Sr<sub>2</sub>ZnSn<sub>2</sub>OS<sub>6</sub> (P-42<sub>1</sub>m, #113)
functional: r²SCAN
lattice parameter a: 9.709 Å
lattice parameter c: 6.372 Å
experimental value: a = 9.664, c = 6.33 Å (tetragonal)

L12 ZrRh3 (Pm-3m)
functional: LDA
ΔH<sub>f</sub>: -0.7 eV per atom

Ru2CeSi2 (I4/mmm, tetragonal)
functional: BEEF-vdW
modulus of elasticity in shear (isotropic): 76.4 GPa
polycrystalline Young's modulus E: 194 GPa
aggregate Poisson's ratio: 0.271
single-crystal elastic constant C11: 243 GPa
single-crystal elastic constant C12: 130 GPa
single-crystal elastic constant C13: 82.1 GPa
experimental value: C11 = 214.5 GPa (tetragonal ThCr2Si2-type, 300 K, elastic constants reported in earlier work), C12 = 67 GPa (tetragonal ThCr2Si2-type, 300 K, elastic constants reported in earlier work), C13 = 80.6 GPa (tetragonal ThCr2Si2-type, 300 K, elastic constants reported in earlier work)

TlAsSe2 (P21/c, monoclinic)
functional: B3LYP
remark: it relaxed far from the starting structure
volume: 36 Å³ per atom
experimental value: volume = 27.29 Å³/atom (293 K, diffraction)

NbF<sub>5</sub> (C2/m, #12)
functional: r2SCANh
calculated E<sub>gap</sub>: 6.7 eV

Sm<sub>4</sub>GaSbS<sub>9</sub> (Aea2, #41), on the r2SCAN structure
functional: LC-ωPBE
remark: 4f levels left out
calculated E<sub>gap</sub>: 7.9 eV
experimental value: band gap = 2.23 eV (orthorhombic)

GaF<sub>3</sub> (R-3c, #167), on the r2SCAN structure
functional: HISS
calculated min. direct gap: 9.15 eV
experimental value: band gap = 9.8 eV

RbOs<sub>2</sub>O<sub>6</sub> (Fd-3m, #227)
functional: GGA-PBE
ΔH<sub>f</sub>: -1.2 eV per atom